PET-OMAD-S (machine-learned potential) gives ReWO$_6$ in P4/mmm (uniaxial [001] strain of +3%) a cell volume per atom of 14 Å³/atom. DFT-LDA predicts that tetragonal lead(II) titanate in P4mm has a cell volume per atom of 12 Å³/atom. As measured, it has a volume of 12.68 Å³/atom (298 K, diffraction). rev-vdW-DF2 predicts that AlB$_5$N$_4$P$_2$ in P3m1 has a cell volume per atom of 12 Å³/atom. MACE-MPA-0 (machine-learned potential) predicts that PbCsBrCl$_2$ perovskite in P4/mmm (ε$_{biax}$ = -1% in the (100) plane) has a cell volume per atom of 39 Å³/atom. DFT (PBE) predicts that cubic perovskite cesium calcium tribromide in Pm$\bar{3}$m has a cell volume per atom of 38 Å³/atom. DFT (PBE) gives CaCdF4 in P4/mmm (-1.6% biaxial strain in the (100) plane) a cell volume per atom of 14 Å³/atom. DFT (PBE) predicts that Er2MnGe3 in Fddd has a cell volume per atom of 20 Å³/atom. PET-OMAD-S (machine-learned potential) predicts that GaInPSb in Pmm2 has a cell volume per atom of 27 Å³/atom.